1. Nb2TiZrN4 (C2/m), +1% axial strain in the [100] direction: DFT-PBE V/N 10.9 Å^3/atom
2. In3PAs2 (P3m1): DFT-PBEsol crystallographic density D_x 5.328 g/cm3, mean nearest-neighbour distance 2.591 Å, cell parameter a 4.256 Å, cell length c 10.44 Å, mean bond length between the In site and its 4 nearest neighbours 2.607 Å
3. Sn3NbS5Se3 (P3m1): r2SCAN+D3(BJ) crystallographic density D_x 5.131 g/cm3, mean nearest-neighbour distance 2.618 Å, cell parameter a 3.571 Å, cell length c 24.80 Å, mean bond length between the Sn site and its 6 nearest neighbours 2.639 Å
4. HfSn3S7Se (P3m1): PET-MAD-S 1.6+D3(BJ) (machine-learned potential) lowest ω_opt(Γ) (< 0 if imaginary) 14.68 cm⁻¹
5. ReMo2S5Se, sheet, +0.8% in-plane biaxial strain: DFT (LDA) (remark: doubtful) electron work function 4.26 eV
6. WC-type tantalum(IV) carbide, at 3 GPa: PW91 (remark: doubtful: it includes the strain energy of another functional's geometry) ΔH relative to the NaCl-type structure 419.9 meV atom⁻¹
7. wurtzite cadmium(II) telluride (P6_3mc), biaxial ε_∥ = -1%, (0001) plane: HSE06@PBE calculated energy gap 1.29 eV [experiment: CdTe (wurtzite, P63mc): band gap 1.53 eV (nanostructure, micro-photoluminescence)]
8. Zn2SeTe (P3m1): DFT-PBEsol V/N 25.2 Å^3/atom
9. InSbNi2O6 (R3), biaxial ε_∥ = -2%, (0001) plane: DFT-PBEsol cell parameter a 5.099 Å, cell length c 14.30 Å, crystallographic density D_x 6.961 g/cm3, mean nearest-neighbour distance 2.000 Å, minimum first-shell coordination distance d_min of O 1.983 Å, distance from oxygen to the furthest atom in its first coordination sphere 2.253 Å [experiment: unstrained InSbNi2O6 (trigonal corundum-related Ni3TeO6 type, R3): a = 5.217, c = 14.017 Å (295 K, hexagonal setting, X-ray powder diffraction)]
10. LiPd2Tl (I4/mmm): DFT-PBE density of electronic states g(E) within roughly 0.2 eV on either side of the Fermi level 0.256 states/eV per atom, Fermi-surface average of v_F 9.620 10⁵ m/s
11. Pd6GeSi2 (P-62m): DFT-r2SCAN density of electronic states g(E) within roughly 0.2 eV on either side of the Fermi level 0.226 states/eV per atom
12. NbK6AsSe8 (R3): DFT-PBE reciprocal of the direction-averaged inverse hole effective mass 1.313 m0
13. MoWO6 (P2_1), biaxial ε_∥ = +2.4%, (001) plane: PBE0@PBE calculated energy gap 3.46 eV
14. IrRu (Pm-3m): revPBE density of electronic states g(E) within roughly 0.2 eV on either side of the Fermi level 1.730 states/eV per atom, Fermi-surface average of v_F 3.635 10⁵ m/s, DOS spin polarization near E_F 1.92 %, largest local spin magnetic moment μ_spin 0.748 μB
15. SbVCl4I4 (Pmmm): PBE+D3(BJ) distance from iodine to the furthest atom in its first coordination sphere 2.970 Å
16. TaTi2 (P3m1): PET-MAD-S 1.6 (machine-learned potential) formation energy 0.07 eV/atom